First-principles data

DD-PBE0 run on MoSe2 (P-6m2) finished: theoretical band gap = 1.38 eV; vs lab value: MoSe2 (2H, P63/mmc): band gap 1.14 eV (single crystal, 300 K, photoluminescence)